crystal & symmetry & system & functional & remark & result & experiment \\
\hline
CsK2Ag3C6 & C2/m & - & WC & doubtful: it includes the strain energy of another functional's geometry & formation energy referenced to the P4/mmm phases of CsAgC2 and KAgC2 12.29 meV/atom & - \\
InGa2N2As & Imm2 & - & DFT (PBEsol) & - & average volume per atom 15.6 Å^3/atom & - \\
Mg2Zn2SSe3 & Pmm2 & - & DFT (PBEsol) & - & average volume per atom 23.3 Å^3/atom & - \\
HfTeH2 & R3m & - & PET-OMAD-S (machine-learned potential) & - & elastic modulus C44 61.54 GPa; Poisson's ratio (Voigt–Reuss–Hill average) 0.170; aggregate compressional wave velocity VP 4.521 km/s; aggregate shear-wave velocity VS 2.851 km/s; Debye temperature from elastic constants 394.9 K & - \\
gamma-gallium monoselenide & - & +2% strain along [1-100], no Poisson relaxation & rVV10 & without LO-TO splitting & highest optical phonon frequency at Γ 282 cm⁻¹ & unstrained GaSe (γ, R3m): highest zone-centre phonon = 307.4 cm⁻¹ (single crystal, 298 K, A1 mode, Raman scattering) \\
LuInNb2O8 & Cm & - & TPSSh & - & calculated energy gap 4.49 eV & - \\
Zn2SiO4 & I-42m & +1% uniaxial strain along [001] & LDA+U & - & average volume per atom 11.1 Å^3/atom & unstrained Zn2SiO4 (R-3): volume = 12.46 Å³/atom (diffraction) \\
zinc-blende SiGe & - & (111) in-plane biaxial strain of +1% & mTASK & - & calculated energy gap 1.31 eV & Si0.5Ge0.5 (alloy, amorphous): optical gap = 1.45 eV (film, hydrogenated a-Si,Ge:H, about 50 at.% Ge, glow discharge, Tauc plot) \\
MnP-type platinum monosilicide & - & uniaxial strain ε = +2% along [001] & r2SCAN meta-GGA & - & maximum distance from Si to its first-shell neighbors 2.854 Å; mean ε_trans -0.663 % & - \\
B35 iron monogermanide & - & uniaxial strain ε = -2.4% along [1-100] & PBEsol+SOC & - & DOS near EF (about ±0.2 eV) 0.811 states/eV per atom; maximum atom-resolved spin moment 1.577 μ_B; maximum absolute local orbital moment 0.047 μ_B & unstrained FeGe (hexagonal, P6/mmm): ordered moment = 1.67 μB (for Fe, 4.2 K) \\
RhInSn & Ima2 & - & BEEF-vdW & - & average volume per atom 20.7 Å^3/atom & - \\
MnFeZn4 & P4/mmm & uniaxial strain ε = -0.8% along [100] & BLYP & - & net magnetization 0.85 μB/atom & - \\
CrNi2 & Immm & constrained to the MoNi2 lattice & SevenNet-l3i5 (machine-learned potential) & - & minimum optical phonon frequency ω_min at the Γ point (imaginary modes negative) 120.7 cm⁻¹ & - \\
TiTa2Mo & P4/mmm & - & N12 & - & average volume per atom 16.7 Å^3/atom & - \\
BiSbO3 & Pna2_1 & uniaxial strain ε = +3% along [100] & HSE06 hybrid DFT & - & calculated energy gap 3.37 eV & - \\
Sr3ZnO4 & I-42m & - & HSE06 hybrid DFT & - & calculated energy gap 3.60 eV & - \\